MoCo8 intermetallic (I4/mmm) / PET-OMat-S (machine-learned potential) / volume per atom: 11 Å³/atom
Tl2HgGeBr6 (R3), Pb substituting for Tl (site 1 of 2), 1 in 6 / hybrid DFT (HSE06) / calculated widest band gap in the vicinity of the Fermi level: 0.799 eV / calculated HOMO-LUMO gap: 0.000 eV
Sn5S4Se6 (P3m1), neutral Se vacancy (site 2 of 6), 45-atom cell / HSE06+D3 / average nearest-neighbor outward relaxation at the defect site: 0.077 Å / displacement d_max of the most displaced host atom: 0.575 Å
PbSnZn2As2Sb2 (C2) / vdW-DF2 / density of states N(E) averaged over approximately EF ± 0.4 eV: 0.249 states/eV per atom / ΔE_mix vs. I212121 ZnSnAsSb and I212121 ZnPbAsSb: 0.688 meV/atom
V3Se4 (C2/m) / SevenNet-l3i5 (machine-learned potential) (remark: not the ground state) / volume per atom: 18 Å³/atom; vs experiment: volume = 18.24 Å³/atom (diffraction)
B2 CuPd, Pb_Pd, 1 in 16 / DFT-PBEsol / substitutional energy: 0.1 eV
ZnInPS (R3m), (11-20) surface, 16.0 Å film / DFT (LDA) / CBM depth below vacuum: 4.4 eV
cobalt palladium antimonide CoPdSb2 (P-3m1) / LDA (VWN) / density of states N(E) averaged over approximately EF ± 0.4 eV: 0.642 states/eV per atom
Nb3TeI7 (P3m1) / r²SCAN+D3(BJ) / volume per atom: 32 Å³/atom
MgMn2Rh3 (P4/mmm), (110) surface, 8.5 Å film / DFT-PBEsol / surface formation energy: 2.1 J/m^2
MgTe (magnesium telluride) (R-3m), Bi_Te, 1 in 14 / r²SCAN+D4 (remark: doubtful: it includes the strain energy of another functional's geometry) / substitutional energy: 2.6 eV
ordered Mg0.375Zn0.625S (P3m1), neutral v_Zn (site 3 of 5), 48-atom cell, from the pure elements / DFT-PBEsol / formation energy: 4.4 eV
gallium aluminum nitride Ga6AlN7 (Cm), neutral v_Ga (site 1 of 6), 28-atom cell / hybrid DFT (HSE06) (remark: doubtful: the moment doesn't fit the electron count, so bands are partly filled on this k-mesh) / calculated widest band gap in the vicinity of the Fermi level: 1.375 eV / calculated HOMO-LUMO gap: 0.000 eV / M_tot per cell: 2 μ_B / highest spin moment of any atom: 0.662 μ_B
MgLa2Al intermetallic (P4/mmm), Zn_Al, 1 in 8 / DFT (r2SCAN) / substitutional energy: 0.1 eV
TaSi2 (tantalum disilicide) (P3112), Re_Si, 1 in 18 / HISS+SOC / density of states N(E) averaged over approximately EF ± 0.4 eV: 0.262 states/eV per atom
TiW2 intermetallic (I4/mmm) / r²SCAN+SOC / formation energy from the elements: 0.0 eV per atom
Co5Cu3Al2 intermetallic (Pm) / DFT (r2SCAN) / magnetization M: 0.9 μB per atom
Co2Pt2Ni3 (Cm) / DFT-PBEsol / magnetization M: 0.8 μB per atom
KPtF6 (potassium hexafluoroplatinate(V)) (R-3), (11-20) surface plane, 7.4 Å film / DFT-PBEsol / density of states N(E) averaged over approximately EF ± 0.2 eV: 1.613 states/eV per atom
Mg6Si2N (Fm-3m), (111) surface, 4.9 Å film / DFT (LDA) / work function: 3.7 eV
ordered Pt3Al0.5In0.5 (Fm-3m) / DFT-PBEsol / bulk elastic modulus: 240 GPa
Cs2Lu2Bi2S (I4/mmm), neutral Lu vacancy, 35-atom cell / r²SCAN+SOC / density of states N(E) averaged over approximately EF ± 0.4 eV: 0.284 states/eV per atom
hexagonal palladium monotelluride / optB86b-vdW / density of states N(E) averaged over approximately EF ± 0.4 eV: 0.525 states/eV per atom
zirconium titanium oxide Zr6Ti12O (R-3m), neutral v_Zr, 38-atom cell, from the pure elements / DFT-PBEsol / formation energy: 2.3 eV